Calculated properties

Fe2MnSi (space group Fm-3m, No. 225), +3% isotropic strain within the (001) plane | r²SCAN (remark: doubtful: the run may have ended in a false, metastable or unconverged electronic or spin state) | average volume per atom 11.0 Å³ per atom [experiment: unstrained Fe2MnSi (Fm-3m): volume = 10.92 Å³/atom (diffraction)]